Crystal	Space group	Case	Method	Remark	Result	experimental value
orthorhombic GePb3C3Sn	Pmm2	-	r2SCAN+rVV10	-	density of electronic states g(E) within roughly 0.2 eV on either side of the Fermi level 0.154 states/eV per atom	-
hexagonal ordered Ti2Se0.5S0.5	P-6m2	fixed Hf4SeS cell	HSE03	doubtful: the average over energy may be far from the value at the Fermi level itself, and can even change the other way	density of electronic states g(E) within roughly 0.2 eV on either side of the Fermi level 0.709 states/eV per atom	-
orthorhombic titanium hafnium niobium carbide (TiHf2NbC4)	Pmm2	-	PBEsol	-	density of electronic states g(E) within roughly 0.2 eV on either side of the Fermi level 0.239 states/eV per atom; isotropic shear modulus μ (Hill approximation) 197.6 GPa; modulus of elasticity (Hill average) 476.7 GPa; isotropic Poisson ratio (VRH) 0.206; polycrystalline longitudinal sound velocity 7.311 km s⁻¹; isotropic aggregate VS 4.449 km s⁻¹	-
monoclinic platinum palladium selenide (PtPdSe4)	C2/m	-	mTASK	-	density of electronic states g(E) within roughly 0.2 eV on either side of the Fermi level 0.260 states/eV per atom	-
cubic intermetallic TiRuCu4	F-43m	fixed TiAgCu4 cell	r2SCAN	-	density of electronic states g(E) within roughly 0.2 eV on either side of the Fermi level 1.033 states/eV per atom; direction-averaged Drude plasma frequency 2.313 eV; direction-averaged resistivity scaling figure of merit (ρ0λ) 17.07 10⁻¹⁶ Ω m²	-
YMnSi	P4/nmm	-	PBEsol	-	density of electronic states g(E) within roughly 0.2 eV on either side of the Fermi level 0.808 states/eV per atom; spin polarisation in the vicinity of the Fermi level -39.72 %; highest spin magnetic moment among all atomic sites 1.937 Bohr magnetons	-
C54 TiSi2	Fddd	+2% biaxial strain in the (010) plane, other dimensions held	PBEsol	-	density of electronic states g(E) within roughly 0.2 eV on either side of the Fermi level 0.383 states/eV per atom; direction-averaged Drude plasma frequency 5.006 eV; direction-averaged resistivity scaling figure of merit (ρ0λ) 12.44 10⁻¹⁶ Ω m²; strain energy Es 15.35 meV atom⁻¹; mean in-plane stress σ∥ (positive = tensile) 8.415 GPa	unstrained TiSi2 (Fddd): plasma energy 4.2 eV (Drude fit to optical constants)
tetragonal intermetallic WTaPd4	P4/mmm	-	HSE06	-	density of electronic states g(E) within roughly 0.2 eV on either side of the Fermi level 0.620 states/eV per atom	-
trigonal intermetallic TiPtZn	P-3m1	-	PBEsol	-	density of electronic states g(E) within roughly 0.2 eV on either side of the Fermi level 0.368 states/eV per atom; direction-averaged Drude plasma frequency 2.872 eV; ħω_p,ab 3.109 eV; c-axis Drude plasma frequency 2.327 eV; direction-averaged resistivity scaling figure of merit (ρ0λ) 24.25 10⁻¹⁶ Ω m²; basal-plane ρλ 20.87 10⁻¹⁶ Ω m²	-
orthorhombic ordered Sn0.5Ge0.25Si0.25	Fmm2	ε_biax = -0.5% in the (100) plane	r2SCAN	-	density of electronic states g(E) within roughly 0.2 eV on either side of the Fermi level 0.071 states/eV per atom; strain energy Es 0.498 meV atom⁻¹; mean in-plane stress σ∥ (positive = tensile) -0.494 GPa	-
tetragonal intermetallic Hf5Pt3	P-4m2	+3% [001] uniaxial strain	MS2	-	density of electronic states g(E) within roughly 0.2 eV on either side of the Fermi level 0.733 states/eV per atom	-
orthorhombic calcium silver phosphide (CaAg4P2)	Cmmm	at 10 gigapascals	LDA	-	density of electronic states g(E) within roughly 0.2 eV on either side of the Fermi level 0.245 states/eV per atom	-